- Ga$_{3}$AlBP$_{5}$ [R3m], under uniaxial strain of -2.25% in the [11$\bar{2}$0] direction: DFT (PBEsol) softest optical mode frequency at q = 0 (negative if unstable) 58.72 cm-1
- ScSbF$_{6}$ [C2/m]: r²SCAN50 calculated E$_{gap}$ 8.78 eV
- BaSrBi$_{10}$ [C2/m], +4.5% [010]/[100] shear strain: DFT (PBEsol) mean nearest-neighbour distance 3.215 angstrom, minimum first-shell coordination distance d$_{min}$ of Sr 3.443 angstrom, longest Sr–neighbour distance in the first coordination sphere 4.222 angstrom
- TaW$_{3}$ [P4/mmm]: DFT (PBEsol) (remark: without LO-TO splitting) top zone-centre optical mode 219 cm-1
- CsAgHfF6 [P312], +4.5% shear strain between [1-100] and [11-20]: HSE06 hybrid DFT calculated direct gap E$_{g}$,dir 5.444 eV, E$_{strain}$ 0.799 meV atom⁻¹, tangential stress 0.251 GPa
- CaPt$_{6}$B$_{2}$ [P6/mmm]: mBEEF DOS within ~0.2 eV of E$_{F}$ 0.279 states/eV per atom
- Mg$_{3}$ZnO$_{4}$ [I$\bar{4}$2m]: SevenNet-0 (machine-learned potential) average volume per atom 12.3 Å³/atom
- SbTe$_{2}$ [C2/m]: DFT (PBEsol) DOS within ~0.2 eV of E$_{F}$ 0.428 states/eV per atom
- Al5Ge3 [P1], on the lattice of Si5Ge3: DFT (PBEsol) (remark: without LO-TO splitting) top zone-centre optical mode 251 cm-1
- β-MoB [Cmcm], biaxial ε$_{∥}$ = +0.5%, (010) plane: DFT (PBEsol) DOS within ~0.2 eV of E$_{F}$ 0.446 states/eV per atom, Fermi velocity averaged over the Fermi surface 5.852 10⁵ m/s, E$_{strain}$ 0.950 meV atom⁻¹, mean in-plane stress σ$_{∥}$ (positive = tensile) 2.910 GPa
- VMo$_{2}$TaS$_{8}$ [Pmm2], +3% [010]/[100] shear strain: r²SCAN+D3(BJ) softest optical mode frequency at q = 0 (negative if unstable) 25.49 cm-1
- ScSe [P63/mmc]: HSE06 hybrid DFT average volume per atom 20.4 Å³/atom; vs experiment: ScSe (Fm-3m): volume 20.09 Å³/atom (diffraction)
- YRh$_{2}$B$_{2}$C [Fmmm]: HSE06 hybrid DFT average volume per atom 12.1 Å³/atom
- CdPtSn$_{2}$O$_{6}$ [Cmmm], under uniaxial strain of +1.5% in the [001] direction: rVV10 DOS within ~0.2 eV of E$_{F}$ 0.077 states/eV per atom
- BaSr$_{4}$N$_{2}$Se$_{2}$ [C2/m]: PBEsol0 calculated direct gap E$_{g}$,dir 2.467 eV, shear modulus (VRH average) 23.11 GPa, Hill-averaged Young's modulus 59.96 GPa, isotropic Poisson ratio (VRH) 0.297, longitudinal wave velocity of the polycrystalline aggregate 4.126 km s⁻¹, polycrystalline transverse sound velocity 2.216 km s⁻¹
- GaGeSb [R$\bar{3}$m]: DFT (PBEsol) Debye temperature from elastic constants 259.8 K
- CdB2O4 [Cccm], -0.8% uniaxial strain along [100]: HSE06 hybrid DFT calculated E$_{gap}$ 4.90 eV
- HgZnO$_{2}$ [R3m]: r²SCAN0 calculated E$_{gap}$ 0.85 eV
- Ga$_{2}$Al$_{3}$P$_{2}$N$_{3}$ [R3m]: DFT (PBEsol) (remark: without LO-TO splitting) top zone-centre optical mode 712 cm-1
- Ga$_{4}$AlN$_{4}$As [I$\bar{4}$m2], P = 20 GPa: rev-vdW-DF2 calculated E$_{gap}$ 0.00 eV
- InPO2S2 [P1]: DFT (PBEsol) (remark: without LO-TO splitting) top zone-centre optical mode 1007 cm-1
- Rb$_{2}$SF$_{4}$Cl$_{2}$ [I4/mmm], at the lattice parameters of Cs$_{2}$SF$_{4}$Cl$_{2}$: HSE06 hybrid DFT calculated direct gap E$_{g}$,dir 3.204 eV
- TiPd$_{2}$O$_{6}$ [P$\bar{3}$1m]: DFT (PBEsol) calculated direct gap E$_{g}$,dir 0.845 eV
- RbNaIn2Si2 [P4mm]: r²SCAN+SOC average volume per atom 28.6 Å³/atom
- Ta$_{8}$NiSi$_{3}$ [P422]: MACE-MPA-0 (machine-learned potential) heat of formation -0.50 eV/atom
- NaInSiO$_{4}$ [I$\bar{4}$]: DFT (PBEsol) (remark: doubtful) harmonic mean of the directional hole effective masses 6.268 m_e
- In$_{2}$AlN$_{2}$Sb [P3m1]: DFT (PBEsol) (remark: without LO-TO splitting) top zone-centre optical mode 571 cm-1
- Na$_{3}$Li$_{3}$TePo$_{2}$ [Imm2]: DFT (PBEsol) static relative permittivity 9.2
- CuAl [Pm$\bar{3}$m]: DFT (PBEsol) DOS within ~0.2 eV of E$_{F}$ 0.323 states/eV per atom, Fermi velocity averaged over the Fermi surface 8.804 10⁵ m/s
- CsSr$_{2}$O$_{6}$I [R$\bar{3}$]: DFT (PBEsol) shear modulus (VRH average) 25.84 GPa, Hill-averaged Young's modulus 66.95 GPa, C11 110.2 GPa, C12 50.85 GPa, C13 21.75 GPa
- BaCaMg [I4mm], biaxial ε$_{∥}$ = -1%, (110) plane: r²SCAN+D3(BJ)-ATM DOS within ~0.2 eV of E$_{F}$ 1.026 states/eV per atom, Fermi velocity averaged over the Fermi surface 3.453 10⁵ m/s, E$_{strain}$ 0.982 meV atom⁻¹, mean in-plane stress σ$_{∥}$ (positive = tensile) -0.436 GPa
- D022 TaPd$_{3}$, biaxial ε$_{∥}$ = +1.5%, (001) plane: r2SCAN meta-GGA out-of-plane strain normal to (001) -1.582 %